| Crystal | Symmetry | Case | Theory | Remark | Calculated minimum direct band gap [eV] | experimental value |
|---|---|---|---|---|---|---|
| zirconium(IV) nitride (Zr3N4) | #220 | - | PBEsol | doubtful | 1.602 | Zr3N4 (cubic (c-Zr3N4), I-43d): band gap 1.6 eV |
| WMoTe4 | Cm | at 3 GPa | GW (G0W0@PBE) | - | 1.138 | - |
| ordered Hf0.5Ti0.5O2 | #47 | +0.75% [010] uniaxial strain | PBE | - | 1.866 | - |
| selenium disulfide (SeS2) | #5 | (010) in-plane biaxial strain of +2% | PBE0 | - | 2.760 | - |
| cubic STO | #221 | - | r²SCAN | - | 2.795 | smallest direct gap 3.77 eV (cubic perovskite, single crystal, 300 K, spectroscopic ellipsometry) |
| AuAsF4 | #65 | - | optB88-vdW | - | 0.976 | - |
| RbLaAl2As2 | #6 | - | HSE06@PBE | doubtful: the step to a band edge, which was taken from another method's bands, may not hold here | 0.453 | - |
| Y2HfTiO7 | #8 | - | HSE03 | - | 5.756 | - |
| YBi2O4Cl | #123 | +0.75% [001] uniaxial strain | revTPSS | - | 1.652 | - |
| In3Ga2AlAs6 | P-4m2 | +1.2% uniaxial strain along [100] | LDA | doubtful: the gap is so narrow that the bands may be crossed or inverted | 0.033 | - |
| ordered Mg0.5Zn0.5Br2 | #10 | - | HSE06@PBE | - | 4.537 | - |
| GeSi5C6 | #156 | at 6 gigapascals | HSE06@PBE | - | 4.168 | - |
| potassium telluride (K2Te) | #194 | - | HSE06@PBE | - | 2.553 | - |
| Cs4InVP4 | #23 | shear strain of +6.75% between the [010] and [100] directions | PBE | - | 0.259 | - |
| BiCuSeO | #129 | at 10 gigapascals | LDA | - | 0.703 | - |
| W3MoSe7Te | #8 | shear strain of +3.38% between the [001] and [010] directions | rVV10 | - | 1.150 | - |
| InGa2AlAs4 | R3m | - | HSEsol | - | 0.738 | - |
| Cd2HgF6 | #164 | (0001) in-plane biaxial strain of +3% | AM05 | - | 1.994 | - |
| InScO3 | #161 | - | mBJ | - | 4.751 | - |
| NaMnAs | #129 | (110) in-plane biaxial strain of +1.2% | LDA | - | 0.414 | - |
| SnZr3O8 | #38 | - | PBE | - | 3.206 | - |
| Sc4AlN5 | Immm | +3% biaxial strain in the (001) plane | PBEsol | doubtful: the gap is so narrow that the bands may be crossed or inverted | 0.822 | - |
| Pb3Ti2SnO9 | #99 | (001) in-plane biaxial strain of +1.5%, no out-of-plane cell relaxation | PBEsol | - | 2.041 | - |
| Cs2Au2Br3Cl3 | Fmm2 | -3.6% biaxial strain in the (100) plane, other dimensions held | PBE | doubtful | 0.267 | - |